Simulation summary

| formula | symmetry | case | expt. | method | semi-local DFT ionization potential (IP) [eV] | electron affinity (semilocal DFT) [eV] |
|---|---|---|---|---|---|---|
| Zn2P2SeS5 | C2/m | (001) surface, against: water | - | r2SCAN+rVV10 | 6.14 | 3.71 |
| ZnSbO2Cl | P4mm | (100) surface plane | - | r2SCAN+rVV10 | 6.87 | 4.46 |
| orthorhombic GeS | Pnma | (100) surface, against: water | GeS (Pnma): electron affinity 4.11 eV (photoemission ionisation energy minus band gap); GeS (orthorhombic (GeS-type, Pnma)): ionisation energy 5.7 eV (photoemission) | r2SCAN+rVV10 | 4.96 | 3.67 |
| Pd2In2O7 pyrochlore | - | (110) surface plane | - | r2SCAN+rVV10 | 6.42 | 4.27 |
| ThNI | R-3m | (0001) surface | - | r2SCAN+rVV10 | 6.14 | 4.11 |
| AlOCl | Pmmn | (001) surface plane | - | r2SCAN+rVV10 | 8.24 | 1.76 |
| ZnSbO2Br | P4mm | (100) surface plane | - | r2SCAN+rVV10 | 6.88 | 4.51 |
| Li2PdCl6 | P-31m | (0001) surface plane | - | r2SCAN+rVV10 | 8.09 | 6.31 |
| TlGaF6 | R-3 | (01-12) surface plane | - | r2SCAN+rVV10 | 10.83 | 7.22 |
| CuBe2AlTe4 | P-42m | (110) surface | - | r2SCAN+rVV10 | 5.07 | 3.55 |
| TiNF | R-3m | (0001) surface | - | r2SCAN+rVV10 | 7.41 | 5.59 |
| TlCuWS4 | I-4 | (110) surface plane | - | r2SCAN+rVV10 | 5.23 | 3.74 |
| Rb3Cu3Sb2 | R-3m | (0001) surface plane, atoms: as cut | - | r2SCAN+rVV10 | 2.11 | 0.65 |
| tetragonal PbTiO3 | P4mm | (100) surface | PbTiO3 (P4mm): ionisation energy 6.9 eV (valence band maximum relative to vacuum) | r2SCAN+rVV10 | 5.39 | 3.33 |
| GaTeI | Pnnm | (010) surface plane | - | r2SCAN+rVV10 | 6.00 | 4.13 |
| ZnNiSb2F16 | P-1 | (001) surface plane | - | r2SCAN+rVV10 | 11.13 | 9.45 |